| Compound | Symmetry | Case | lab value | Method | Remark | Result |
|---|---|---|---|---|---|---|
| Cu2O | Pn-3m | +1.2% biaxial strain in the (001) plane | unstrained Cu2O (Pn-3m): highest zone-centre phonon = 79 meV (Γ4- (Γ15-) mode) | AM05 | without LO-TO splitting | highest-frequency Γ mode without LO–TO splitting 659 cm^-1 |
| monoclinic AlGa$_{2}$Sb$_{3}$ | Cm, #8 | - | - | MACE-MPA-0 (machine-learned potential) | - | average volume per atom 29.8 Å3/atom |
| tetragonal ScMg$_{2}$SbO$_{2}$ | I4/mmm, #139 | at a pressure of 4 GPa | - | PBE | - | density of states N(E) averaged over approximately E$_{F}$ ± 0.2 eV 0.024 states/eV per atom |
| monoclinic Cr$_{3}$KO$_{8}$ | C2/m, #12 | ε = +2% along [001], all other strain components zero | - | CHGNet 0.3.0 (machine-learned potential) | - | E(ε) − E(0) 0.613 meV atom⁻¹; longitudinal stress in uniaxial tension (+) or compression (−) 0.577 GPa |
| cubic TaLaBa$_{2}$O$_{6}$ | Fm-3m, #225 | - | - | HSE06@PBE | - | calculated lowest direct bandgap 5.194 eV |
| monoclinic AlGaPSb | Pm, #6 | - | - | optB88-vdW | - | calculated band gap 0.39 eV |
| 3R-MoSSe | R3m, #160 | - | - | r2SCAN | - | calculated lowest direct bandgap 1.775 eV |
| monoclinic VNb$_{2}$TaO$_{10}$ | Pm, #6 | at a pressure of 12 GPa | - | GLLB-SC | - | CBM effective mass 2.79 m_e |
| rhombohedral HgPSe$_{2}$ | R-3m, #166 | at a pressure of 1.5 GPa | - | PBE | - | calculated band gap 0.00 eV |
| CrCl$_{3}$ | - | nanosheet, under an in-plane biaxial strain of +3% | - | MS2 | - | EA 4.40 eV |
| SrW6O18 | P6/mmm | - | - | PET-MAD-S 1.6 (machine-learned potential) | - | lowest zone-center optical phonon frequency (negative if imaginary) -122.3 cm^-1 |
| orthorhombic PdPtFeMn | Pmmm, #47 | at a pressure of 5 GPa | - | PBEsol | - | density of states N(E) averaged over approximately E$_{F}$ ± 0.4 eV 0.815 states/eV per atom; highest spin moment of any atom 3.341 Bohr magnetons |
| TaSi3C4 | P3m1 | - | - | PBE | - | average volume per atom 11.5 Å3/atom |
| Ruddlesden-Popper Zr$_{2}$Ba$_{3}$S$_{7}$ | I4/mmm, #139 | - | - | SevenNet-l3i5 (machine-learned potential) | - | formation energy from the elements -1.87 eV per atom |
| MnGaTe2I | No. 10 | - | - | PBEsol | doubtful: it relaxed to a cell whose proportions differ from the given one's by over 8% | highest spin moment of any atom 3.940 Bohr magnetons |
| Zn2HfSnO6 | R3 | - | - | PBE | - | average volume per atom 11.9 Å3/atom |
| trigonal WTaSi$_{2}$C$_{4}$ | P3m1, #156 | - | - | PET-OMat-S (machine-learned potential) | - | Hill-averaged shear modulus G$_{H}$ 81.97 GPa; VRH Young's modulus 217.4 GPa; single-crystal elastic constant C11 344.6 GPa; single-crystal elastic constant C12 134.5 GPa; single-crystal elastic constant C13 120.2 GPa; single-crystal elastic constant C33 442.2 GPa |
| orthorhombic NbInPb$_{2}$O$_{6}$ | Amm2, #38 | - | - | PBEsol | - | formation energy from the elements -1.83 eV per atom |
| TaW3S8 | Cm | -2% biaxial strain in the (100) plane | - | LDA | doubtful | density of states N(E) averaged over approximately E$_{F}$ ± 0.4 eV 0.235 states/eV per atom |
| orthorhombic SiSe$_{2}$ | Ibam, #72 | +3% biaxial strain in (100), no Poisson relaxation | - | GLLB-SC | - | reciprocal of the direction-averaged inverse hole effective mass 1.460 m_e |
| tetragonal Pt$_{3}$Co$_{2}$Rh | P4/mmm, #123 | uniaxially strained by +0.5% along [100] | - | PBE | - | average volume per atom 14.0 Å3/atom |
| Cr$_{4}$S$_{3}$OBr$_{4}$ | - | nanosheet, under an in-plane biaxial strain of +0.5% | - | PBE+U | doubtful | EA 5.33 eV |
| CuCo5Te8 | F-43m | - | - | PBE | - | density of states N(E) averaged over approximately E$_{F}$ ± 0.4 eV 0.483 states/eV per atom |
| B2 RuHf | Pm-3m, #221 | - | - | LDA (VWN) | - | density of states N(E) averaged over approximately E$_{F}$ ± 0.2 eV 0.240 states/eV per atom; mean carrier speed at the Fermi energy 7.151 10⁵ m/s; Drude plasma energy ħω_p averaged over directions 4.486 eV; orientation-averaged ρλ product 20.61 10⁻¹⁶ Ω m² |
| orthorhombic PbSe | Cmcm, #63 | at a pressure of 3 GPa | PbSe (Fm-3m) at ambient pressure: volume = 28.45 Å³/atom (120 K, diffraction) | rev-vdW-DF2 | - | average volume per atom 26.8 Å3/atom |
| monoclinic VTi$_{3}$O$_{8}$ | Cm, #8 | (001) biaxial strain, ε = -2% | - | r2SCAN | - | highest spin moment of any atom 0.961 Bohr magnetons; E(ε) − E(0) 10.88 meV atom⁻¹; mean in-plane normal stress in the tension-positive convention -7.076 GPa |
| AlSb | - | (001) biaxial strain, ε = +3% | - | LDA | - | lowest zone-center optical phonon frequency (negative if imaginary) 302.0 cm^-1 |
| CuAu-ordered InGaSb2 | P-4m2 | +2.4% uniaxial strain along [100], other dimensions held | - | PBEsol | without LO-TO splitting | highest-frequency Γ mode without LO–TO splitting 198 cm^-1 |
| monoclinic W$_{2}$GaCuO$_{8}$ | P2, #3 | uniaxially strained by -1.2% along [001] | - | PET-MAD-S 1.6 (machine-learned potential) | - | average volume per atom 10.7 Å3/atom |
| monoclinic MoWS$_{3}$Se | Cm, #8 | (100) biaxial strain, ε = +1.5% | - | SevenNet-0+D3(BJ) (machine-learned potential) | - | average volume per atom 18.2 Å3/atom |
| monoclinic Zn$_{2}$SeTe | Pm, #6 | (001) biaxial strain, ε = -2.25% | unstrained ZnSe0.5Te0.5 (alloy, F-43m): band gap = 2.12 eV | HSE06@PBE | - | calculated lowest direct bandgap 1.887 eV |
| orthorhombic NiCo$_{5}$Fe$_{6}$ | Pmmm, #47 | uniaxially strained by +1.6% along [010] | - | PBE | - | average volume per atom 11.6 Å3/atom |